{"formula": "Na2AgTl3S6", "sg": "C2/m", "case": "+1.5% biaxial strain in the (001) plane", "xc": "SCAN+rVV10", "average volume per atom [Å3/atom]": 22}
{"formula": "PN2Br5", "sg": "No. 1", "xc": "rev-vdW-DF2", "average volume per atom [Å3/atom]": 31}
{"formula": "CsMg2Cu2As3", "sg": "No. 47", "case": "at 1.5 gigapascals", "xc": "PBEsol", "average volume per atom [Å3/atom]": 22}
{"formula": "CO2-III", "sg": "No. 64", "case": "at 8 gigapascals", "xc": "rev-vdW-DF2", "average volume per atom [Å3/atom]": 11, "experiment": "CO2 (Pa-3) at ambient pressure: volume = 14.82 Å³/atom (150 K, diffraction)"}
{"formula": "Cu4Hg2SnGeSe8", "sg": "No. 38", "xc": "r2SCAN", "average volume per atom [Å3/atom]": 24}
{"formula": "Hf3SSe3Te2", "sg": "P3m1", "xc": "rev-vdW-DF2", "average volume per atom [Å3/atom]": 26}
{"formula": "Hf3PtSe8", "sg": "P-3m1", "case": "-4.5% biaxial strain in the (0001) plane", "xc": "rev-vdW-DF2", "average volume per atom [Å3/atom]": 23}
{"formula": "CaLi", "sg": "No. 221", "xc": "PBEsol", "average volume per atom [Å3/atom]": 31}
{"formula": "FePd4Ni4", "sg": "No. 139", "case": "(110) in-plane biaxial strain of -1.5%", "xc": "PET-OMat-S (machine-learned potential)", "average volume per atom [Å3/atom]": 13}
{"formula": "Mg4SeSTe2", "sg": "C2", "xc": "HSE06", "average volume per atom [Å3/atom]": 29}
{"formula": "ZnIr2Ge", "sg": "No. 225", "xc": "vdW-DF2", "average volume per atom [Å3/atom]": 16}
{"formula": "TiSn3SSe7", "sg": "No. 156", "case": "(0001) in-plane biaxial strain of +1.5%", "xc": "HSE06+D3", "average volume per atom [Å3/atom]": 26}